DFT results

ordered W₀.₅Mo₀.₅S₂ [P-3m1]; HSE06@PBE; calculated Eg^dir 2.056 eV [observed: W0.5Mo0.5S2 (alloy, 2H, P63/mmc): smallest direct gap 1.94 eV (80 K, reflectance spectroscopy)]